## La₂Au₂GePb (#156)
rSCAN results
calculated energy gap: 0.00 eV

## MgCd2ZnO4 (P3m1), -4.5% biaxial strain in the (0001) plane
DFT (PBEsol) results
a-axis lattice constant: 3.243 Å
c: 11.67 Å
crystallographic density D_x: 5.912 g/cc
nearest-neighbor distance averaged over all atoms: 2.022 Å
minimum first-shell distance around O: 1.922 Å
longest O bond length in the first coordination shell: 2.174 Å

## ordered Sc₀.₇₅In₀.₂₅N (#12), +1.6% isotropic strain within the (100) plane
DFT (PBE) results
longest In bond length in the first coordination shell: 2.370 Å
lattice strain Δd/d_0 of the (100) planes: -0.734 %

## AgLi₂P (#194)
DFT (r2SCAN) results
a-axis lattice constant: 4.331 Å
c: 7.610 Å
crystallographic density D_x: 4.103 g/cc
nearest-neighbor distance averaged over all atoms: 2.516 Å
minimum first-shell distance around Ag: 2.500 Å
longest Ag bond length in the first coordination shell: 2.806 Å

## Pb₃BiRb₂ (#166)
r2SCAN+rVV10 results
remark: doubtful: it includes the strain energy of another functional's geometry
enthalpy of formation: -0.30 eV per atom

## Cd₄CaSrAs₄ (#12)
BLYP results
remark: doubtful: the gap is so narrow that the bands may be inverted
electron band mass: 0.03 m_0

## NbTiBa₂O₆ (#123)
MACE-MPA-0 (machine-learned potential) results
remark: without LO-TO splitting
highest-frequency Γ mode without LO–TO splitting: 464 1/cm

## In₂Hg₃Pt₃ (#6)
PET-OMat-S (machine-learned potential) results
enthalpy of formation: -0.11 eV per atom

## BiSbAs₂O₁₀ (#2), +1% isotropic strain within the (100) plane
DFT (PBE) results
hole conductivity effective mass (directional harmonic mean): 2.624 m_0
E(ε) − E(0): 0.904 meV atom⁻¹
avg. in-plane stress (+ = tension): 1.265 GPa

## willemite-II Si₃N₄, -1.5% isotropic strain within the (001) plane
MACE-MPA-0 (machine-learned potential) results
volume: 9.6 A^3/atom
measured: unstrained Si3N4 (P63/m): volume = 10.39 Å³/atom (150 K, diffraction)

## zinc-blende SnC
DFT-LDA results
Hill-averaged Poisson ratio: 0.236
H_V (empirical estimate): 13.81 GPa
polycrystalline longitudinal sound velocity: 6.172 km/s
shear sound speed (polycrystalline): 3.630 km/s
Debye temperature from elastic constants: 479.1 K

## PbCsF₃ (#38)
SevenNet-0 (machine-learned potential) results
volume: 23.1 A^3/atom
measured: PbCsF3 (Pm-3m): volume = 22.12 Å³/atom (diffraction)

## Zr₂PbBaO₆ (#25), +3% isotropic strain within the (100) plane
DFT (PBE) results
E(ε) − E(0): 16.28 meV atom⁻¹
avg. in-plane stress (+ = tension): 5.383 GPa

## SbNiS3 (C2/m)
rVV10 results
a-axis lattice constant: 6.784 Å
cell length b: 10.76 Å
c: 6.094 Å
crystallographic density D_x: 4.542 g/cc
nearest-neighbor distance averaged over all atoms: 2.389 Å
angle between the a and c axes of the conventional cell: 114.5 °

## Pb2BiNbO6 (Amm2)
DFT (PBE) results
hole conductivity effective mass (directional harmonic mean): 0.838 m_0

## Al₃NPAs (#156), -1.2% uniaxial deformation along [0001]
PET-OMat-S+D3(BJ) (machine-learned potential) results
E(ε) − E(0): 1.310 meV atom⁻¹
uniaxial tensile stress (negative in compression): -1.978 GPa

## CdZnSeTe (I-4m2)
SevenNet-0 (machine-learned potential) results
energy relative to the Pmm2 ordering: 3.689 meV atom⁻¹

## TiZr₂Nb₂N₅ (#166), using the Hf₂Zr₂TiN₅ cell parameters
DFT (PBEsol) results
nearest-neighbor distance averaged over all atoms: 2.221 Å
average nearest-neighbor distance at the 6-coordinate Nb site: 2.228 Å

## InSbSeTe₂ (#44)
DFT (PBE) results
DOS within ~0.2 eV of E_F: 0.470 states/eV per atom

## ordered W₀.₇₅Mo₀.₂₅Si₂ (#10), +1.6% uniaxial deformation along [001]
PET-OMat-S (machine-learned potential) results
E(ε) − E(0): 4.066 meV atom⁻¹
uniaxial tensile stress (negative in compression): 5.966 GPa

## GeBi₂Se₂Te₂ (#119)
PET-OMat-S (machine-learned potential) results
volume: 31.6 A^3/atom

## GaInAsSb (#25), -1.5% isotropic strain within the (010) plane
DFT (r2SCAN) results
a-axis lattice constant: 4.235 Å
cell length b: 4.380 Å
c: 6.061 Å
crystallographic density D_x: 5.629 g/cc
nearest-neighbor distance averaged over all atoms: 2.572 Å
minimum first-shell distance around In: 2.645 Å

## Al₅Tl₂ (#12)
PET-OMAD-S (machine-learned potential) results
VRH shear modulus G: 12.65 GPa
isotropic Young's modulus in the Voigt–Reuss–Hill (VRH) scheme: 34.82 GPa

## SiGe (Ama2), -1.6% uniaxial strain along [100]
SCAN results
calculated energy gap: 0.48 eV
measured: Si0.5Ge0.5 (alloy, amorphous): optical gap = 1.45 eV (film, hydrogenated a-Si,Ge:H, about 50 at.% Ge, glow discharge, Tauc plot)

## Mg₃SSe₂ (#156), -0.5% uniaxial deformation along [112̄0]
DFT (PBE) results
mean ε_trans: 0.167 %

## W₃O₈ (#65)
DFT (PBE) results
DOS within ~0.4 eV of E_F: 0.322 states/eV per atom

## InBP₂ (#115)
MACE-MPA-0 (machine-learned potential) results
remark: without LO-TO splitting
highest-frequency Γ mode without LO–TO splitting: 460 1/cm

## ordered Ge₀.₂Si₀.₈ (#166)
DFT (PBE) results
enthalpy of formation: 0.01 eV per atom

## MoGe₃ (#223)
PET-OMat-S (machine-learned potential) results
volume: 16.1 A^3/atom

## WP (#187)
DFT-LDA results
crystallographic density D_x: 12.62 g/cc
nearest-neighbor distance averaged over all atoms: 2.439 Å
a-axis lattice constant: 3.204 Å
c: 3.181 Å
average nearest-neighbor distance at the 6-coordinate P site: 2.439 Å
measured: WP (MnP-type, Pnma): density = 12.3 g/cm³

## NiCoGeSi (#11), +1% isotropic strain within the (010) plane
revPBE results
DOS within ~0.2 eV of E_F: 0.426 states/eV per atom
E(ε) − E(0): 0.910 meV atom⁻¹
avg. in-plane stress (+ = tension): 0.998 GPa

## GaScO₃ (#155)
DFT (PBEsol) results
crystallographic density D_x: 5.058 g/cc
nearest-neighbor distance averaged over all atoms: 1.994 Å
a-axis lattice constant: 5.154 Å
c: 13.93 Å
average nearest-neighbor distance at the 6-coordinate Sc site: 2.111 Å